{"formula": "cadmium tin sulfide (CdSnS2)", "sg": "R3m, No. 160", "case": "-1.5% uniaxial strain along [1-100]", "xc": "PET-OMAD-S+D3(BJ) (machine-learned potential)", "mean atomic volume [A^3/atom]": 24.7}
{"formula": "B1 magnesium monosulfide", "expt.": "volume = 17.61 Å³/atom (diffraction)", "xc": "GGA-PBEsol", "mean atomic volume [A^3/atom]": 17.4}